Computed values

W<sub>2</sub>Mg<sub>3</sub> (Fmmm), lattice fixed to that of W<sub>2</sub>Al<sub>3</sub>
functional: DFT-PBE
density of states within about 0.2 eV of the Fermi level: 0.429 states/eV per atom

TbCoAgB<sub>2</sub> (I-4m2)
functional: DFT-PBEsol
density of states within about 0.2 eV of the Fermi level: 1.498 states/eV per atom
spin polarisation near the Fermi level: -50.10 %
largest spin moment on one atom: 5.892 μB

1T-TiSe<sub>2</sub> (P-3m1), 2 GPa
functional: PBE+D3(BJ)
density of states within about 0.2 eV of the Fermi level: 0.316 states/eV per atom
mean Fermi velocity: 4.485 10⁵ m/s
Drude plasma energy (mean over directions): 3.098 eV
Drude plasma energy (in the basal plane): 3.393 eV
Drude plasma energy (along c): 2.401 eV
resistivity times mean free path, ρλ (mean over directions): 26.36 10⁻¹⁶ Ω m²
experiment: TiSe2 (P-3m1) at ambient pressure: plasma energy 0.992 eV (single crystal, in the basal plane, 300 K, Drude-Lorentz fit to infrared reflectance)

CaAl<sub>2</sub>Ge<sub>2</sub> (P-3m1)
functional: DFT-PBEsol
density of states within about 0.2 eV of the Fermi level: 0.122 states/eV per atom
Drude plasma energy (mean over directions): 2.022 eV
resistivity times mean free path, ρλ (mean over directions): 63.71 10⁻¹⁶ Ω m²
resistivity times mean free path, ρλ (in the basal plane): 54.95 10⁻¹⁶ Ω m²
resistivity times mean free path, ρλ (along c): 93.50 10⁻¹⁶ Ω m²

Li<sub>2</sub>RhAl (F-43m)
functional: PW91
density of states within about 0.2 eV of the Fermi level: 0.337 states/eV per atom
mean Fermi velocity: 7.729 10⁵ m/s

AgIn (P4/mmm), +3.6% biaxial (001) strain at constant perpendicular cell length
functional: revPBE+D3(BJ)
density of states within about 0.2 eV of the Fermi level: 0.362 states/eV per atom
mean Fermi velocity: 11.58 10⁵ m/s
energy relative to the unstrained cell: 23.23 meV/atom
mean in-plane stress, positive in tension: 4.731 GPa

HfNbN2 (P3m1)
functional: DFT-PBE
density of states within about 0.2 eV of the Fermi level: 0.695 states/eV per atom
mean Fermi velocity: 2.739 10⁵ m/s

TiVN<sub>2</sub> (R-3m)
functional: DFT-r2SCAN
density of states within about 0.2 eV of the Fermi level: 0.537 states/eV per atom
mean Fermi velocity: 4.697 10⁵ m/s